Computed values

Q: What does DFT (PBE) give for orthorhombic manganese diphosphide (No. 58)?
A: The volume is 13 Å³ per atom.

Task: estimate the r2SCAN+rVV10 result for Sr2AuO2I (R-3m).
Answer: volume 24 Å³ per atom

Task: estimate the r2SCAN meta-GGA result for orthorhombic Y₂Ni₂In (No. 65).
Answer: volume 20 Å³ per atom

Q: What does HSEsol give for orthorhombic beryllium diphosphide (No. 33)?
A: The volume is 16 Å³ per atom.

Task: estimate the r2SCAN meta-GGA result for Mg2Zr7Pt (P4mm).
Answer: volume 22 Å³ per atom

Q: What does r2SCANh give for MgScBS4 (Pnma)?
A: The volume is 19 Å³ per atom.

Task: estimate the r2SCAN+U result for monoclinic Li₄AgFeCl₈ (No. 12).
Answer: volume 20 Å³ per atom

Task: estimate the r2SCAN meta-GGA result for hexagonal U₃Rh₂AuZn₃ (No. 189).
Answer: volume 19 Å³ per atom

Q: What does PBE+U give for MnO2 (Fd-3m)?
A: The volume is 12 Å³ per atom.
In the lab, MnO2 (P42/mnm) shows a volume of 9.25 Å³/atom (diffraction).

Q: What does DFT (PBE) give for K2NaGaP2 (Ibam)?
A: The volume is 26 Å³ per atom.
When it is measured, the volume is 25.56 Å³/atom (diffraction).

Q: What does r2SCAN meta-GGA give for trigonal RbCr₃O₈ (No. 164)?
A: The volume is 16 Å³ per atom.

Task: estimate the r2SCAN meta-GGA result for orthorhombic KBeH₃ (No. 62).
Answer: volume 13 Å³ per atom
In experiments on KBeH3 (P21/c), the volume is 16.82 Å³/atom (diffraction).

Q: What does DFT (PBE) give for IrPb2 (I4/mmm)?
A: The volume is 25 Å³ per atom.

Task: estimate the r2SCAN meta-GGA result for ThTi2N4 (P2/c).
Answer: volume 13 Å³ per atom

Task: estimate the r2SCAN meta-GGA result for tetragonal KNaLi₂O₂ (No. 129).
Answer: volume 12 Å³ per atom

Q: What does DFT (PBE) give for rhombohedral HfTi₂Ni₉ (No. 160)?
A: The volume is 12 Å³ per atom.